DFT results

Hg1 Ni1 Zr1 (space group No. 63) / r2SCAN / E_form: -0.38 eV atom⁻¹
In1 La3 O6 (space group No. 36), Al interstitial defect (Al_i) / the study of a defect (r2SCAN, against HSE06's band edges) / ΔE_f of the defect at midgap under optimal growth conditions for its formation: 1.08 eV / interstitial E_f at E_F = E_g/2 (elemental chemical potential): -3.01 eV
Sn1 Tb3 Te2 (space group No. 15) / r2SCAN+rVV10 / E_form: -1.44 eV atom⁻¹
Cs2 O12 Te3 Ti1 (space group No. 166) / r2SCAN / mean atomic volume: 14.7 Å³ per atom
As1 Cd2 Sb3 Sn2 (space group No. 5) / r2SCAN+rVV10 / bulk modulus B_0: 48 GPa
As4 Se4(010) slab (space group No. 14) / r2SCAN+rVV10 / surface energy σ: 0.18 J m⁻²
In1 Li2 Pt1 (space group No. 216), neutral Pt vacancy (V_Pt), Pt-rich limit / r2SCAN / defect formation energy: 2.06 eV
Ce1 Rb1 Te2(10-11) slab (space group No. 166) / r2SCAN+rVV10 / surface energy σ: 0.53 J m⁻²
Li4FeNbW2O12 (space group P1) / r2SCAN+U / bulk modulus B_0: 122 GPa
Ba2NiWO6 (space group Fm-3m), start: r²SCAN / DFT (r2SCAN) / band gap of the r2SCAN starting point for G0W0: 3.02 eV
Mg16ZrTi7O32 (space group C2), (20-1) surface / r2SCAN / surface energy σ: 1.64 J m⁻²
Mg3 P2 (space group No. 164) / HSE06 / magnetization M: 0.00 μB per atom
Zn2P2S6 (space group R-3) / G0W0 with spin-orbit coupling / calculated energy gap: 3.54 eV; vs experiment: Zn2P2S6 (C2/m): optical gap 3.4 eV
Hf24 Mn1 Si15 (space group No. 44) / PBEsol (remark: the magnetic order is undecided) / largest site-resolved magnetic moment: 1.69 μ_B / net magnetization: 0.00 T / absolute spin polarisation at the Fermi level: 0.00 % / energy advantage of parallel spin alignment over the best alternative arrangement: -2 meV per magnetic atom
Ga3 Na3 O12 Te2(110) slab (space group No. 230) / r2SCAN / surface energy σ: 1.48 J m⁻²
Hf4 Ir1 Rh5(310) slab (space group No. 12) / r2SCAN / surface energy σ: 2.32 J m⁻²
Cu3 Pd1 (space group No. 166) / r2SCAN / magnetization M: 0.00 μB per atom
In5 P3 Te3 (space group No. 8) / HSE06 / calculated energy gap: 0.35 eV
Mg1 Nb2 O15 Pb5 Ti2 (space group No. 8) / r2SCAN / calculated energy gap: 2.53 eV
tetragonal PbTiO3 / G0W0 from r2SCAN (with r2SCAN's spin-orbit coupling added) / calculated lowest direct energy gap at the G0W0 level including spin–orbit interaction: 4.01 eV / calculated offset of the smallest direct gap above the band gap in G0W0 with SOC: 0.53 eV
NaTaO3 (space group Pnma) / r2SCAN / E_form: -2.70 eV atom⁻¹; vs experiment: formation enthalpy -1378 kJ/mol, or -2.856 eV/atom (orthorhombic perovskite, powder, 298 K, oxide melt solution calorimetry with thermochemical cycle)
Ni1 O48 Ru15 Y16 (space group No. 2) / r2SCAN / crystal density: 6.85 g/cc / formation energy with respect to competing phases: 70 meV per atom / cohesive energy of the solid: 6.22 eV atom⁻¹
Lu2 Mo1 O6 (space group No. 15) / HSE06 / E_form: -2.96 eV atom⁻¹
Hg1 Mg2 Se3(310) slab (space group No. 36) / r2SCAN+rVV10 / surface energy σ: 0.46 J m⁻²